First-principles data

HSE gives LiH3N3C3S3Cl in R3m a theoretical band-gap energy of 2.80 eV.
RS-DDH gives MgCaPH in P6_3mc a theoretical band-gap energy of 2.13 eV.
GGA-PBEsol predicts that Zn2SSe in Pmmn has a theoretical band-gap energy of 0.00 eV.
HSEsol gives Al3Ga4P2As5 in Imm2 a theoretical band-gap energy of 1.99 eV.
GGA-PBEsol predicts that NiIrBa2O6 in Fm-3m has a theoretical band-gap energy of 0.00 eV.
GAM gives In2Ge2S7 in Fd-3m a theoretical band-gap energy of 0.00 eV.
HSE06+D3(BJ) predicts that C22H4F8O2 in P-1 (at 4 GPa) has a theoretical band-gap energy of 2.23 eV.
LDA gives ZrSe2 in R3m a theoretical band-gap energy of 0.00 eV. Experimentally, ZrSe2 (phase not stated) has a band gap of 1.2 eV (single crystal, 298 K, indirect, E perpendicular to c, optical transmission).
LDA predicts that Nb2RuCo3 in R-3m has a theoretical band-gap energy of 0.00 eV.
rev-vdW-DF2 gives WS2 in P-6m2 a theoretical band-gap energy of 1.31 eV. When WS2 (P-6m2) is measured, the optical gap is 2.0 eV (film, 1 layer, photoluminescence).
rev-vdW-DF2 gives Pt5S8Se2 in P-3m1 (at 1.5 GPa) a theoretical band-gap energy of 0.00 eV.
HSE predicts that NbHf2SiC4 in P3m1 has a theoretical band-gap energy of 0.00 eV.
HSE gives In2B2N3P in Imm2 a theoretical band-gap energy of 0.97 eV.
LDA predicts that C18H8N4Te2 in C2/m (at 1 GPa) has a theoretical band-gap energy of 0.00 eV.
HSE06@PBE predicts that PtK2Cl6 in P4/mnc has a theoretical band-gap energy of 3.16 eV.
GGA-PBEsol gives AgAlO2 in I-42d a theoretical band-gap energy of 0.55 eV. In the lab, AgAlO2 (orthorhombic β, Pna21) shows a band gap of 2.95 eV.
LDA predicts that Y2Ba2O5 in C2/m has a theoretical band-gap energy of 2.78 eV.
LDA gives Zn3Mg2S4Se in Imm2 a theoretical band-gap energy of 2.19 eV.
LDA predicts that InPt4 in Imma has a theoretical band-gap energy of 0.00 eV.
HSE predicts that CdZn2Te3 in Cmc2_1 has a theoretical band-gap energy of 1.93 eV.
r²SCAN-L gives Sc4SiGeS2 in P2/m a theoretical band-gap energy of 0.00 eV.
r²SCANh gives AlZn2NaSe4 in Fmm2 a theoretical band-gap energy of 2.79 eV.
rev-vdW-DF2 predicts that 4H-SnS2 (+2% uniaxial strain along [11-20]) has a theoretical band-gap energy of 0.80 eV. As measured, unstrained SnS2 (4-layer polytype, P63mc) has a band gap of 2.22 eV (optical absorption).
HSE predicts that GaIn4N5 in I-4 has a theoretical band-gap energy of 0.89 eV. In experiments on Ga0.2In0.8N (alloy, P63mc), the band gap is 0.98 eV (film, 10 K, photoluminescence).
AM05 gives Pb2SeS in P4/mmm a theoretical band-gap energy of 0.18 eV. In experiments on PbS0.5Se0.5 (alloy, Fm-3m), the band gap is 0.33 eV (300 K).
r²SCANh gives BiNa2LaS4 in P-1 a theoretical band-gap energy of 3.21 eV.
vdW-DF2 predicts that AlFe4Hf in F-43m (spins tetrahedral) has a theoretical band-gap energy of 0.00 eV.
HSE03 gives TaLaN2O in Fmmm (+3% uniaxial strain along [100], other dimensions held) a theoretical band-gap energy of 1.25 eV. In experiments on unstrained TaLaN2O (phase not stated), the optical gap is 2.0 eV (powder, diffuse reflectance onset).
r²SCAN+SOC gives VCsCl6 in F-43m a theoretical band-gap energy of 1.10 eV.
GGA-PBEsol predicts that Ba3Sr2PbO6 in C2 has a theoretical band-gap energy of 2.33 eV.
GGA-PBEsol gives Ru3Nb2 in I4/mmm a theoretical band-gap energy of 0.00 eV. Measurements on Ru3Nb2 (phase not stated) find a band gap of 0 eV (a metal, no gap).
GW (G0W0 from r²SCAN) predicts that Sc2O3 in R-3c has a theoretical band-gap energy of 6.60 eV. When Sc2O3 (Ia-3) is measured, the band gap is 6.0 eV (approximate).